According to MS2, Tl3AsSe3 [R3m] has a volume of 28.7 Å^3/atom. Experimentally, it has a volume of 28.50 Å³/atom (diffraction). At the PET-OMat-S (machine-learned potential) level, δ-MoN [P63mc] shows a volume of 10.1 Å^3/atom. As measured, it has a volume of 10.01 Å³/atom (diffraction). At the PBE level, tetragonal PtNiGe [I-4m2] (-2.25% (001) biaxial strain) shows a volume of 15.3 Å^3/atom. According to SevenNet-l3i5 (machine-learned potential), monoclinic ordered Mg1.5Cd0.5CoTe3 [Pm] has a volume of 30.6 Å^3/atom. At the PBE+D3(BJ) level, hexagonal ordered Al0.25Ga0.75N [P-6m2] shows a volume of 15.3 Å^3/atom. At the r²SCAN level, Li2CSe3 [P63/mcm] shows a volume of 18.8 Å^3/atom. At the LDA level, tetragonal MgPbO2 [P4/nmm] (uniaxially strained by -0.8% along [001]) shows a volume of 17.2 Å^3/atom. At the EAM (force field) level, orthorhombic PtCu3Al8 [C222] (-2% (100) biaxial strain) shows a volume of 15.8 Å^3/atom.